Calculated properties

formula, symmetry, theory, remark, result, measured
pyrochlore Ca2Ru2O7, -, r2SCAN+U, -, largest atomic magnetic moment 1.56 Bohr magnetons; net magnetization 0.00 T; energy by which FM order is favored over the best competing order -62 meV per magnetic atom, -
InMoAs22Te12Se24, P1, r2SCAN+rVV10, -, largest atomic magnetic moment 1.97 Bohr magnetons; net magnetization 0.00 T; energy by which FM order is favored over the best competing order -19 meV per magnetic atom, -
KNiV3O9, P-6c2, PBEsol, -, largest atomic magnetic moment 1.43 Bohr magnetons; net magnetization 0.00 T; energy by which FM order is favored over the best competing order -2 meV per magnetic atom, -
Ba3SrSn2RuO10, Cmc21, r2SCAN, -, largest atomic magnetic moment 1.10 Bohr magnetons; net magnetization 0.00 T; energy by which FM order is favored over the best competing order -1 meV per magnetic atom, -
Ni11Pt20Cu4Au4Zn3, Cmmm, r2SCAN, the magnetic order is undecided, largest atomic magnetic moment 1.11 Bohr magnetons; net magnetization 0.32 T; abs((N_↑ − N_↓)/(N_↑ + N_↓)) at E_F 45 %; energy by which FM order is favored over the best competing order -1 meV per magnetic atom, -
Sc6Ta2C7, C2/m, r2SCAN, the magnetic order is undecided, largest atomic magnetic moment 0.05 Bohr magnetons; net magnetization 0.06 T; abs((N_↑ − N_↓)/(N_↑ + N_↓)) at E_F 12 %, -
GdPaO4, I4_1/amd, HSE06, the magnetic order is undecided, largest atomic magnetic moment 6.89 Bohr magnetons; net magnetization 0.00 T; energy by which FM order is favored over the best competing order -1 meV per magnetic atom, -
SrLa3CoTi3O12, P1, r2SCAN, -, largest atomic magnetic moment 2.46 Bohr magnetons; net magnetization 0.03 T; abs((N_↑ − N_↓)/(N_↑ + N_↓)) at E_F 53 %; energy by which FM order is favored over the best competing order -5 meV per magnetic atom, -
HfMnGe, Pnma, r2SCAN, -, largest atomic magnetic moment 3.31 Bohr magnetons; net magnetization 0.00 T; abs((N_↑ − N_↓)/(N_↑ + N_↓)) at E_F 0.00 %; energy by which FM order is favored over the best competing order -34 meV per magnetic atom, -
CrTi17O36, Cm, r2SCAN+U, the magnetic order is undecided, largest atomic magnetic moment 1.64 Bohr magnetons; net magnetization 0.04 T; energy by which FM order is favored over the best competing order 0.0 meV per magnetic atom, -
Y9Co8Al7, Pm, r2SCAN, -, largest atomic magnetic moment 1.39 Bohr magnetons; net magnetization 0.01 T; abs((N_↑ − N_↓)/(N_↑ + N_↓)) at E_F 9 %, -
Pb4Fe3O8Cl, P4/mbm, r2SCAN+U, -, largest atomic magnetic moment 3.92 Bohr magnetons; net magnetization 0.00 T; energy by which FM order is favored over the best competing order -245 meV per magnetic atom, "Pb4Fe3O8Cl (P4/mmm): ordered moment = 3.94 μB (for Fe, 10 K, neutron powder diffraction)"